{"formula": "ZrGeO4 (zirconium germanate)", "sg": "Pmn21, #31", "case": "biaxial ε_∥ = +1.5%, (100) plane", "xc": "GGA-PBE", "volume [Å³ per atom]": 11.6, "measured": "unstrained ZrGeO4 (I41/a): volume = 10.41 Å³/atom (diffraction)"}
{"formula": "Ni2PdPt", "sg": "I4/mmm, #139", "xc": "GGA-PBE", "density of states within about 0.2 eV of the Fermi level [states/eV per atom]": 1.506, "mean Fermi velocity [10⁵ m/s]": 2.598, "spin polarisation near the Fermi level [%]": -65.87, "largest spin moment on one atom [μB]": 0.762, "Drude plasma energy (mean over directions) [eV]": 5.991, "Drude plasma energy (in the basal plane) [eV]": 6.134}
{"formula": "Al2BiScO6", "sg": "R32, #155", "xc": "GGA-PBEsol", "hole mass (harmonic mean over directions) [m_e]": 1.288}
{"formula": "NbHf2CN2", "sg": "I4mm, #107", "xc": "MACE-MPA-0 (machine-learned potential)", "volume [Å³ per atom]": 11.7}
{"formula": "purple plague (AuAl2)", "sg": "Fm-3m, #225", "case": "in the AuGa2 lattice", "xc": "CHGNet 0.3.0 (machine-learned potential)", "bulk modulus [GPa]": 70}
{"formula": "manganese aluminum boride MAB phase", "xc": "GGA-PBE", "density of states within about 0.2 eV of the Fermi level [states/eV per atom]": 0.495, "spin polarisation near the Fermi level [%]": 38.93, "largest spin moment on one atom [μB]": 0.448, "measured": "ordered moment = 0.71 μB (for Mn, 1.6 K, neutron powder diffraction)"}
{"formula": "GaIn6Sb7", "sg": "R3m, #160", "case": "biaxial ε_∥ = -1.6%, (0001) plane", "xc": "GGA-PBE", "energy relative to the unstrained cell [meV/atom]": 4.789, "mean in-plane stress, positive in tension [GPa]": -1.375}
{"formula": "beta-germanium telluride", "case": "biaxial ε_∥ = -1.5%, (001) plane", "xc": "GGA-PBE", "volume [Å³ per atom]": 26.8, "measured": "unstrained GeTe (Fm-3m): volume = 26.81 Å³/atom (diffraction)"}
{"formula": "ZrHf4CN4", "sg": "Imm2, #44", "case": "biaxial ε_∥ = -2.4%, (001) plane", "xc": "LAK", "computed band gap [eV]": 0.00}
{"formula": "HgBrI", "sg": "P-4m2", "xc": "PBE+D3(BJ)", "mean electron mass [electron masses]": 0.19}
{"formula": "Pb2ZnTe3", "sg": "P-3m1", "xc": "GGA-PBE", "lattice constant a [Å]": 4.435, "lattice constant c [Å]": 11.04, "density [g/cm³]": 7.613, "mean distance to the nearest neighbour [Å]": 3.105}
{"formula": "NbWMo2S8", "sg": "Cm", "case": "+2.4% uniaxial strain along [010]", "xc": "PBE+D3(BJ)", "longest distance from W to its first shell of neighbours [Å]": 2.421, "mean transverse strain [%]": -0.486}
{"formula": "In3Ni2", "sg": "P-3m1, #164", "case": "+1.5% biaxial strain parallel to (11-20), zero out-of-plane strain", "xc": "GGA-PBEsol", "remark": "doubtful", "energy relative to the unstrained cell [meV/atom]": 5.578}
{"formula": "AlGa3In2N6", "sg": "P3m1, #156", "case": "biaxial ε_∥ = +1.6%, (11-20) plane", "xc": "GGA-PBE", "remark": "doubtful: the gap is so narrow that the bands may be inverted", "mean electron mass [electron masses]": 0.08}
{"formula": "PbGe", "sg": "F-43m", "xc": "GGA-PBEsol", "density of states within about 0.2 eV of the Fermi level [states/eV per atom]": 0.180, "mean Fermi velocity [10⁵ m/s]": 8.199}
{"formula": "Al4NPAs2", "sg": "R3m", "xc": "r²SCAN", "energy of formation [eV per atom]": -0.60}